Calculations on hexagonal GeO2 with DFT (PBE) yield an average volume per atom of 14.4 Å^3/atom. Experimentally, it has a volume of 13.53 Å³/atom (diffraction).